DFT results

At the HSE06+SOC level, monoclinic ordered Zr$_{0.5}$Ti$_{0.5}$Se$_2$ (P2/m, No. 10) shows a undoped Seebeck coefficient (best conducting, 300 K) of 181 μV/K, a undoped Seebeck coefficient (best conducting, 600 K) of 88 μV/K, a undoped Seebeck coefficient (best conducting, 900 K) of 52 μV/K, a undoped Seebeck coefficient (second, 300 K) of 254 μV/K, a undoped Seebeck coefficient (second, 600 K) of 96 μV/K and a undoped Seebeck coefficient (second, 900 K) of 41 μV/K.
According to r2SCAN+rVV10, monoclinic LaGaSe$_2$ (Pm, No. 6) (T = 300 K) has a lattice thermal conductivity within one 100 nm grain (a) of 2.5 W/(m K), a lattice thermal conductivity within one 100 nm grain (b) of 2.5 W/(m K) and a lattice thermal conductivity within one 100 nm grain (c) of 2.7 W/(m K).
At the HSE06 level, hexagonal WSe$_2$ (P$\bar{6}$m2, No. 187) shows an electronic permittivity of 9.92, a refractive index of 3.15, a birefringence of 1.492, a reflectance below the gap of 0.268 and an electronic polarisability of 12.1 Å³ per formula unit. Measurements on WSe2 (P63/mmc) find a refractive index of 4.5 (at 589 nm, only one index listed). Measurements on WSe2 (layered, uniaxial, P63/mmc) find a size of the birefringence of 1.34 (at 1550 nm, optically negative, spectroscopic ellipsometry).
According to r²SCAN, wurtzite-derived Mg$_2$SbN$_3$ has an elastic constant (C11) of 221 GPa, an elastic constant (C12) of 91.0 GPa, an elastic constant (C13) of 82.4 GPa, an elastic constant (C22) of 212 GPa, an elastic constant (C23) of 77.3 GPa and an elastic constant (C33) of 196 GPa.
According to HSE06+SOC, electrons as charge carriers in CuAu-I ordered In$_{0.5}$Ga$_{0.5}$As (P$\bar{4}$m2, No. 115) has a Seebeck coefficient at 300 K (doping 1e+18 per cm³) of -122 μV/K and a Seebeck coefficient at 300 K (doping 1e+19 per cm³) of -37 μV/K.
At the r2SCAN+rVV10 level, orthorhombic Ba$_2$MgP$_2$ (Cmc2$_1$, No. 36) (T = 300 K) shows a frequency below which heat is carried in 100 nm grains (50%) of 52 cm-1 and a frequency below which heat is carried in 100 nm grains (90%) of 184 cm-1.
At the r2SCAN+rVV10 level, hexagonal Na$_3$Sr$_3$GaP$_4$ (P6$_3$mc, No. 186) shows a mean on site force constant (Na) of 35 N/m, a mean on site force constant (Sr) of 76 N/m, a mean on site force constant (Ga) of 136 N/m and a mean on site force constant (P) of 93 N/m.
At the HSE06 level, tetragonal Sr$_3$Fe$_2$O$_4$Cl$_2$ (I4/mmm, No. 139) shows an electronic permittivity of 3.93, a refractive index of 1.98, a birefringence of 0.054, a reflectance below the gap of 0.109 and an electronic polarisability of 21.6 Å³ per formula unit.
According to r²SCAN, tetragonal ScGeNbO$_6$ (P4$_2$nm, No. 102) (T = 300 K) has a frequency below which heat is carried in 100 nm grains (50%) of 115 cm-1 and a frequency below which heat is carried in 100 nm grains (90%) of 284 cm-1.
According to r2SCAN+rVV10 and r2SCAN, rhombohedral ScI$_3$ (R$\bar{3}$, No. 148) has a mean longitudinal polar phonon of 27 meV.
According to r2SCAN+rVV10, α-BeI$_2$ (Ibam, No. 72) has a mean phonon frequency (Be) of 406 cm-1 and a mean phonon frequency (I) of 80 cm-1.
According to r2SCAN and r2SCAN+rVV10, tetragonal CsAuCl3 perovskite (I4/mmm) has a static dielectric constant of 13.6.
According to PBEsol+SOC, hexagonal ZrPtAl (P$\bar{6}$2c, No. 190) has a plasma energy of 1.8 eV, a root mean square Fermi speed of 0.22 ×10⁶ m/s, a states of both spins at Fermi level of 0.43 per eV per atom, an electron phonon coupling lambda of 0.42, a transport electron phonon coupling of 0.41 and a phonon energy below which half of the transport coupling lies of 13 meV.
At the HSE06 level, Ba2GaSbS5 (Pnma) shows an electronic permittivity of 5.41, a refractive index of 2.33, a birefringence of 0.078, a reflectance below the gap of 0.159 and an electronic polarisability of 34.3 Å³ per formula unit.
According to r2SCAN+rVV10, monoclinic Ba$_3$Si$_2$As$_4$ (C2/c, No. 15) (T = 600 K) has a cubic forces at classical thermal displacements percent of harmonic of 28, a four phonon percent of heat carrying phonons scattering of 19 and a tunnelling percent of conductivity of 25.
According to HSE06+SOC, hexagonal SrAgAs (P6$_3$/mmc, No. 194) has a undoped conductivity over relaxation time (a, 300 K) of 0.0014 ×10¹⁸ per Ω m s, a undoped conductivity over relaxation time (a, 600 K) of 0.094 ×10¹⁸ per Ω m s, a undoped conductivity over relaxation time (a, 900 K) of 0.48 ×10¹⁸ per Ω m s, a undoped conductivity over relaxation time (c, 300 K) of 0.00023 ×10¹⁸ per Ω m s, a undoped conductivity over relaxation time (c, 600 K) of 0.018 ×10¹⁸ per Ω m s and a undoped conductivity over relaxation time (c, 900 K) of 0.095 ×10¹⁸ per Ω m s.
According to r²SCAN, tetragonal Ba$_2$ZrTiN$_4$ (P4mm, No. 99) has a highest polar longitudinal frequency of 820 cm-1.
At the HSE06 level, CaCuO2 (P4/mmm) shows an electronic permittivity of 4.93, a refractive index of 2.22, a birefringence of 0.434, a reflectance below the gap of 0.144 and an electronic polarisability of 6.30 Å³ per formula unit.
At the r2SCAN+rVV10 level, monoclinic Rb$_6$IBr$_5$ (C2/m, No. 12) shows a highest phonon frequency of 128 cm-1, a highest longitudinal phonon frequency at gamma of 128 cm-1, a mean phonon frequency of 71 cm-1, a Debye temperature of the mean phonon frequency of 137 K, a widest phonon gap of 0 cm-1 and a zero point energy of 13.3 meV/atom.
According to r²SCAN, L10 MnGa (P4/mmm, No. 123) has a nearest neighbours (Mn–Ga) of 2.68 Å.
At the HSE06 level, holes in antiperovskite Er$_3$AlC shows a Seebeck coefficient at 900 K (doping 1e+18 per cm³) of -25 μV/K, a Seebeck coefficient at 900 K (doping 1e+19 per cm³) of -24 μV/K, a Seebeck coefficient at 900 K (doping 1e+20 per cm³) of -11 μV/K and a Seebeck coefficient at 900 K (doping 1e+21 per cm³) of 79 μV/K.
At the r²SCAN level, orthorhombic AgZnPS$_4$ (Pna2$_1$, No. 33) shows a vibrational free energy (50 K) of 43 meV/atom, a vibrational free energy (100 K) of 39 meV/atom, a vibrational free energy (200 K) of 22 meV/atom, a vibrational free energy (298 K) of -5 meV/atom, a vibrational free energy (600 K) of -127 meV/atom and a vibrational free energy (1000 K) of -347 meV/atom.
At the r2SCAN+rVV10 level, monoclinic CrTeSe$_4$ (P2/m, No. 10) (T = 600 K) shows a median speed (heat carriers along the best direction) of 1.9 km/s and a median lifetime (heat carriers along the best direction) of 8.8 ps.
At the HSE06 level, alpha-CoV$_2$O$_6$ shows an electronic permittivity of 5.04, a refractive index of 2.24, a birefringence of 0.192, a reflectance below the gap of 0.147 and an electronic polarisability of 13.8 Å³ per formula unit.